formula & space group & theory & result & measured \\
\hline
triclinic CuWO4 & - & GGA-PBEsol & average volume per atom 11 Å3/atom & volume = 11.02 Å³/atom (diffraction) \\
tetragonal ordered Cs0.5Rb0.5PbBr3 & P4/mmm & MACE-MPA-0+D3(BJ) (machine-learned potential) & enthalpy of formation -1.5 eV/atom & - \\